Computed values

Formula; Space group; Case; Method; Remark; Result; observed
InCu7O4; C2/m; -; revTPSS; -; "computed widest DOS gap near the Fermi level E_F 0.320 eV; computed HOMO-LUMO energy gap ΔE_HL 0.320 eV"; -
Si₃C₂Ge (100) surface; C2; 10.2 Å film; GGA-PBE; -; electron affinity (EA) 4.60 eV; -
In₂GaAlO₆; P6̄m2; Al_In⁰ defect, 30-atom cell; HSE06@PBE; -; "computed widest DOS gap near the Fermi level E_F 3.429 eV; computed HOMO-LUMO energy gap ΔE_HL 3.429 eV"; -
Ni₃Te₂ (010) surface; P2₁/m; 3.8 Å film; r²SCAN; -; electronic density of states near the Fermi level (within about 0.2 eV) 0.758 states/eV per atom; -
Rb₄B₄Se₉S₃; P1; -; r²SCAN; -; volume 26.8 Å³ per atom; -
AuCd (112̄0) surface; R3̄m; 7.5 Å film; PET-OMat-S (machine-learned potential); -; surface energy 0.56 J m⁻²; -
TiSiN₂O; Cc; Cl_O defect, 16.7% Cl; GGA-PBEsol; -; "computed widest DOS gap near the Fermi level E_F 2.315 eV; computed HOMO-LUMO energy gap ΔE_HL 0.114 eV"; -
Ti4C3N; Pm-3m; Bi substituting for Ti (next to 4 C and 2 N), 1 in 16; LDA; doubtful: it includes the strain energy of another functional's geometry; substitution energy 9.92 eV; -
zincblende aluminum phosphide (110) surface; F4̄3m; 11.7 Å film; MACE-MPA-0 (machine-learned potential); -; surface energy 0.85 J m⁻²; -
TaS2; R-3m; sheet, 4 layers; PBE+D3(BJ); -; workfunction 5.06 eV; TaS2 (P63/mmc): work function = 5.6 eV
GeCrTe₃; -; Sb_Ge defect in a sheet, 1 in 6; GGA-PBE; -; "total magnetic moment per cell 17 Bohr magnetons; largest local spin magnetic moment μ_spin 2.981 Bohr magnetons"; -
LiMnF3; P6322; -; GGA-PBE; not the ground state; "a 5.179 angstrom; unit-cell parameter c 4.845 angstrom"; -
Cs2O; R-3m; -; GGA-PBE; -; "a 4.264 angstrom; unit-cell parameter c 22.48 angstrom; mass per unit volume 3.967 g cm⁻³; average nearest-neighbor distance 2.893 angstrom; min. internuclear distance 2.893 angstrom"; a = 4.256, c = 18.99 Å (X-ray powder diffraction), density = 4.65 g/cm³ (hexagonal, 298 K)
face-centered cubic aluminum (111) surface; -; 7.0 Å film; SevenNet-0 (machine-learned potential); -; surface energy 0.60 J m⁻²; Al (Fm-3m): mean surface energy = 0.98 J/m² (solid-vapor surface)
θ-TaN; P-6m2; -; revPBE; doubtful: it includes the strain energy of another functional's geometry; formation energy from the elements -0.98 eV/atom; TaN (phase not stated): formation enthalpy = -252.3 kJ/mol (298 K)
GaAl2P3; Imm2; -; HSE06@PBE; -; computed band-gap energy 2.28 eV; -
nickel monoaluminide; -; thin film exposing the (110) face, about 12 Å thick, with Si for the outermost Al; GGA-PBE; -; workfunction 4.91 eV; -
GaAlAsSb; Pmm2; Ti substituting for Al, under -3% of biaxial strain in the (001) plane ({001} on the underlying tetragonal axes), 25% Ti; HSE06; -; "total magnetic moment per cell 1 Bohr magnetons; largest local spin magnetic moment μ_spin 0.903 Bohr magnetons"; -
Sc4AlInN6; C2/m; -; GGA-PBE; -; "VRH shear modulus G 127.6 GPa; isotropic Young's modulus in the Voigt–Reuss–Hill (VRH) scheme 314.5 GPa; ω_max(Γ) of the simulation cell 661.6 cm^-1; energy of mixing ΔE_mix (reference states: Sc₂InN₃ and Sc₂AlN₃, both in space group P3̄m1) 26.73 meV per atom; Poisson's ratio ν_H in the Hill approximation 0.232; isotropic aggregate V_P 8.569 km s⁻¹"; -
chalcopyrite ZnGeAs2; I-42d; neutral Zn vacancy, 32-atom cell, from the pure elements; LDA; doubtful: it includes the strain energy of another functional's geometry; energy of formation 2.07 eV; -
ZnS; R3m; P substituting for S, under -1% of biaxial strain in the (111) plane, 1 in 16; GGA-PBEsol; -; substitution energy 2.42 eV; -
Cs₂MnS₂; Ibam; -; GGA-PBE; -; "a 7.447 angstrom; length of lattice vector b 14.00 angstrom; unit-cell parameter c 6.537 angstrom; mass per unit volume 3.752 g cm⁻³; average nearest-neighbor distance 2.900 angstrom; mean separation ⟨d⟩ between manganese and its 4 closest neighbors 2.455 angstrom"; a = 7.589, b = 13.781, c = 6.414 Å (diffraction, on the paper's own axes)
wurtzite beryllium telluride (112̄0) surface; -; 4.0 Å film; GGA-PBEsol; -; electron affinity (EA) 3.11 eV; -
A-type yttrium oxide; P3̄m1; Hᵢ⁰ defect, 30-atom cell, O-rich; r²SCAN; doubtful: it includes the strain energy of another functional's geometry; energy of formation 3.14 eV; -
rhombohedral cesium germanium bromide (112̄0) surface; R3m; 8.0 Å film; SevenNet-0 (machine-learned potential); -; surface energy 0.03 J m⁻²; -
Hf₂Ge; I4/mcm; Zr_Hf defect, 6.25% Zr; GGA-PBE; -; electronic density of states near the Fermi level (within about 0.4 eV) 0.437 states/eV per atom; -
GaAl₄Sb₅; Cm; Hg_Al defect (site 1 of 2), 1 in 12; r2SCAN+rVV10; doubtful: it includes the strain energy of another functional's geometry; substitution energy 1.14 eV; -
Ge₂SeS; -; 2D sheet; r²SCAN; -; computed band-gap energy 1.21 eV; -
Sb₂SSeTe; Pm; 2D sheet, 3 layers; PBEsol+D3(BJ); doubtful; ionization potential 4.49 eV; -
boron thiophosphate; I222; P_S⁰ defect, under +2.4% of biaxial strain in the (001) plane, 36-atom cell, from the pure elements; PBEsol+D3(BJ); doubtful: it includes the strain energy of another functional's geometry; energy of formation 2.03 eV; -
cadmium oxide; -; thin film exposing the (001) face, about 12 Å thick, with Cu for the outermost Cd; GGA-PBE; -; workfunction 5.92 eV; -
Ga3AlN3As; P3m1; neutral N vacancy (site 3 of 6), 48-atom cell; GGA-PBEsol; -; electronic density of states near the Fermi level (within about 0.4 eV) 0.178 states/eV per atom; -